Q: What does PBEsol give for a neutral Mg vacancy defect (12-fold site) in C14 CaMg2 (36-atom cell)?
A: The electronic density of states near the Fermi level (within about 0.4 eV) is 0.674 states/eV per atom.

Q: What does WC give for ordered Sn0.5Ge2.5N4 in R-3m?
A: The calculated widest gap in the density of states around E_F is 0.985 eV and the calculated ε(lowest unoccupied) − ε(highest occupied) is 0.985 eV.

Q: What does LDA give for a Mg-for-Ga substitution in Cd2GaTaP4 in Pmm2 (1 in 4) (remark: doubtful: it includes the strain energy of another functional's geometry)?
A: The substitution energy E_sub is 0.3 eV.

Q: What does PET-OMat-S (machine-learned potential) give for Pt4BiSb7 in R3?
A: The polycrystalline transverse sound velocity is 2.121 km s⁻¹ and the Debye temperature from elastic wave velocities is 245.1 K.

Q: What does r2SCAN give for a neutral S vacancy defect in a sheet of NbS2 (36-atom cell) (remark: doubtful)?
A: The electronic density of states near the Fermi level (within about 0.4 eV) is 0.514 states/eV per atom.

Experiment gives CdCN2 (R-3m) a volume of 13.10 Å³/atom (diffraction).
Q: What does LDA give for CdCN2 in C2/m?
A: The volume per atom is 13 Å3/atom.

Task: estimate the PET-OMat-S (machine-learned potential) result for CuInSeS in Cc.
Answer: volume per atom 23 Å3/atom

Q: What does PBEsol give for an O-for-N substitution (next to 2 Nb and 4 Zr) in ZrNbN2 in Pmma (6.25% O)?
A: The unit-cell edge length a is 5.492 Å, the b-axis lattice constant is 3.050 Å, the unit-cell edge length c is 5.292 Å, the mean distance between the dopant and its 6 nearest neighbours is 2.270 Å and the lattice volume change on a per-atom basis is 0.092 %.

Q: What does rVV10 give for AlGa2N3 in Fmm2 (remark: doubtful)?
A: The unit-cell edge length a is 6.294 Å.

Q: What does rev-vdW-DF2 give for a neutral Se vacancy (site 4 of 4) in a sheet of GeSb2Se4 (28-atom cell) (remark: doubtful)?
A: The valence band maximum below the vacuum level is 5.0 eV.

Q: What does PBE give for a (11-20) slab of rhombohedral Sb (10.9 Å film)?
A: The surface energy is 0.4 J/m^2.

Task: estimate the B3LYP result for Mg2Pd3O8 in P6_3mc.
Answer: calculated widest gap in the density of states around E_F 2.808 eV and calculated ε(lowest unoccupied) − ε(highest occupied) 2.808 eV

In the lab, CdS (F-43m) shows a volume of 24.81 Å³/atom (diffraction).
Q: What does PBEsol+D3(BJ) give for zinc-blende CdS in F-43m?
A: The volume per atom is 24 Å3/atom.

Task: estimate the SCAN result for a sheet of ordered Sn0.5Ge0.5Se in P2_1/m (2 layers).
Answer: calculated direct gap E_g,dir 1.021 eV

Q: What does r²SCAN+D3(BJ) give for NbSeSBr2 in C2/m?
A: The volume per atom is 25 Å3/atom.

Q: What does PBE give for a (100) slab of ordered In0.5Ga0.5As in Pmn2_1 (6.2 Å film)?
A: The valence band maximum below the vacuum level is 4.9 eV.

Q: What does PBE give for face-centered cubic Ag?
A: The Fermi velocity averaged over the Fermi surface is 14.32 10⁵ m/s.

Q: What does r2SCAN give for Ag5SbS4 in Cmc2_1?
A: The formation enthalpy is -0.2 eV atom⁻¹.

Task: estimate the r²SCAN+rVV10 result for a Br-for-S substitution in O3-type NaCrS2 (1 in 14) (remark: doubtful: it includes the strain energy of another functional's geometry).
Answer: substitution energy E_sub 0.8 eV

As measured, Co (Fm-3m) has a = 3.55 Å (β, fcc) and a density of 8.8 g/cm³ (fcc, 298 K).
Task: estimate the PBEsol result for beta-Co.
Answer: unit-cell edge length a 3.465 Å, density 9.410 g/cm^3, mean NN distance 2.450 Å and minimum nearest-neighbour distance 2.450 Å

Q: What does PET-OMat-S (machine-learned potential) give for RbPbI3 in Pnma?
A: The formation enthalpy is -1.1 eV atom⁻¹.

In experiments on MgO (Fm-3m), the mean surface energy is 1 J/m² (298 K, in vacuum or inert gas).
Task: estimate the PET-OMAD-S (machine-learned potential) result for a (110) slab of zinc-blende MgO (8.0 Å film).
Answer: surface energy 1.4 J/m^2

When GeS (orthorhombic (GeS-type, Pnma)) is measured, the ionisation energy is 5.7 eV (photoemission).
Task: estimate the BLYP result for the (11-20) surface of GeS in R3m (11.3 Å film).
Answer: valence band maximum below the vacuum level 4.6 eV

Q: What does PET-OMAD-S (machine-learned potential) give for a Hf-for-Ti substitution in TaTiCN in P4/mmm (1 in 8)?
A: The substitution energy E_sub is 0.2 eV.

Q: What does vdW-DF-C09 give for a sheet of ZrSeTe in P3m1 (1 layer)?
A: The electronic density of states near the Fermi level (within about 0.2 eV) is 0.236 states/eV per atom.

Q: What does r2SCAN give for a neutral Al antisite on the In site (site 4 of 4) in ordered In0.5Al0.5As0.25Sb0.75 in Pm (32-atom cell, from the pure elements)?
A: The formation enthalpy is -0.2 eV.

Q: What does PBEsol give for a (110) slab of B2 RbCl (8.2 Å film)?
A: The valence band maximum below the vacuum level is 5.5 eV.

Q: What does rev-vdW-DF2 give for a neutral Mo antisite on the Ti site in TiMoSeTe3 in P3m1 (24-atom cell)?
A: The calculated ε(lowest unoccupied) − ε(highest occupied) is 0.000 eV.

Task: estimate the HSE06@PBE result for a sheet of HfSSe in C2/m (2 layers).
Answer: calculated bandgap 1.3 eV

Q: What does PBE+D3(BJ) give for V substituting for W in WMoSe3Te in P3m1 (1 in 4)?
A: The unit-cell edge length a is 3.337 Å, the unit-cell edge length c is 12.82 Å, the mean distance between the dopant and its 6 nearest neighbours is 2.496 Å and the lattice volume change on a per-atom basis is -0.768 %.

Task: estimate the PBEsol result for a Pb-for-Li substitution in RbLiO in P6_3/mmc (1 in 8).
Answer: highest spin magnetic moment among all atomic sites 0.577 Bohr magnetons

Task: estimate the EAM (force field) result for FeNi2 in Pmmm.
Answer: lowest zone-centre optic mode frequency (negative when imaginary) 128.1 1/cm